Within PBE, a two-dimensional structure of SnSb2Te4 is found to have a calculated energy band gap of 0.64 eV.
Within PW91, Lu3InN4 [C2/c] (remark: doubtful: it includes the strain energy of another functional's geometry) is found to have an energy relative to the C2/m ordering with 42% unlike pairs of -0.623 meV atom⁻¹.
Measurements on BN (hexagonal (layered), P63/mmc) find a smallest direct gap of 6.42 eV (film, 300 K, photocurrent excitation spectroscopy). boron nitride [P-6m2, #187] ((0001) biaxial strain, ε = +3%) was studied in GW (G0W0@PBE), where its calculated min. direct gap equals 5.566 eV.
Within r2SCAN, KBiHf2O6 [Pmm2, #25] (remark: doubtful) is found to have a m_h* (harmonic average over directions) of 1.712 m0.
Within LDA, hexagonal Ge2Bi2Te5 (-1.5% (0001) biaxial strain, out-of-plane dimension fixed) is found to have a calculated min. direct gap of 0.282 eV.
Within MEAM (force field), CoAl3 [Pm-3m] (remark: without LO-TO splitting) is found to have an ω_max(Γ) of 400 1/cm.
Within PBEsol, Sr2ScNbO6 [P4/mmm, #123] (remark: doubtful) is found to have a m_h* (harmonic average over directions) of 1.525 m0.
AlBN2 [R3m] was studied in PBEsol, where its calculated min. direct gap equals 3.815 eV.
In the lab, GaP0.5As0.5 (alloy, F-43m) shows a smallest direct gap of 2.04 eV (polycrystal, 1e+17 carriers per cm³, 300 K, electroreflectance). Within PBE, CuAu-ordered Ga2AsP is found to have a calculated min. direct gap of 1.121 eV.
Ge4SSe7 [C2, #5] ((010) biaxial strain, ε = +1.5%) was studied in PET-OMat-S+D3(BJ) (machine-learned potential) (remark: doubtful: it relaxed to a cell whose proportions differ from the given one's by over 8%), where its mean atomic volume equals 26.2 Å³/atom.
MoTaW2 [P4/mmm] was studied in SevenNet-0 (machine-learned potential), where its Hill shear modulus equals 49.24 GPa, its Hill Young's modulus E_H equals 139.6 GPa, its second-order elastic constant C11 equals 357.3 GPa, its second-order elastic constant C12 equals 243.2 GPa, its second-order elastic constant C13 equals 249.4 GPa and its second-order elastic constant C33 equals 335.6 GPa.
Al2PAs [R3m, #160] ((0001) biaxial strain, ε = +1.5%) was studied in RPBE, where its total energy per atom referenced to zero strain equals 4.956 meV atom⁻¹ and its average in-plane normal stress (+ tensile, − compressive) equals 2.303 GPa.
LiAsP3O10H [C2, #5] was studied in PBEsol, where its theoretical density equals 2.108 g/cm3, its average nearest-neighbor distance equals 1.523 Å, its lattice parameter a equals 10.46 Å, its lattice constant b equals 8.785 Å, its c-axis lattice parameter equals 6.333 Å and its conventional-cell β equals 114.6 deg.
Within PBEsol, Ca2Cd6SiGe [P4mm, #99] (uniaxial strain ε = -1.6% along [001]) is found to have a lattice parameter a of 6.221 Å, a c-axis lattice parameter of 5.912 Å, a theoretical density of 6.207 g/cm3, an average nearest-neighbor distance of 2.755 Å, a shortest bond length from Ge to its first coordination sphere of 2.563 Å and a distance from germanium to the furthest atom in its first coordination sphere of 2.748 Å.
arsenic(III) selenide [C2/m, #12] was studied in r²SCAN+D3(BJ), where its lowest zone-center optical phonon frequency (negative if imaginary) equals 44.84 1/cm.
A sheet of MnBi2Se2Te2 was studied in HSE06, where its electron affinity (EA) equals 4.43 eV.
In the lab, unstrained Sb2O3 (Pccn) shows a volume of 16.50 Å³/atom (diffraction). Within MACE-MPA-0 (machine-learned potential), valentinite (diantimony trioxide) ((001) biaxial strain, ε = +1.5%) is found to have a mean atomic volume of 19.4 Å³/atom.
alpha-caesium lead iodide [Pm-3m, #221] was studied in HSE06@PBE, where its calculated energy band gap equals 1.86 eV.
MoSeTe [P-3m1, #164] ((0001) biaxial strain, ε = -2.4%) was studied in rev-vdW-DF2, where its mean atomic volume equals 22.0 Å³/atom.
Within LDA, α-quartz SiO2 [P3221] is found to have an energy relative to the rutile phase of -4.12 meV atom⁻¹.
Experiment gives unstrained GdCo5 (P6/mmm) a volume of 14.12 Å³/atom (diffraction). Within SevenNet-0 (machine-learned potential), CaCu5-type GdCo5 (uniaxial strain ε = -4.5% along [0001]) is found to have a mean atomic volume of 13.9 Å³/atom.
Within MACE-MPA-0 (machine-learned potential), MgHgSe2 [R3m, #160] ((0001) biaxial strain, ε = -1.6%) is found to have a mean atomic volume of 28.5 Å³/atom.
Within MACE-MPA-0 (machine-learned potential), Na5CoSO2 [P4/mmm] (-1.5% biaxial strain in the (001) plane, other dimensions held) (remark: without LO-TO splitting) is found to have an ω_max(Γ) of 655 1/cm.
Pt2NiCu9 [P4/mmm, #123] was studied in PW91, where its ΔH_f equals -0.08 eV/atom.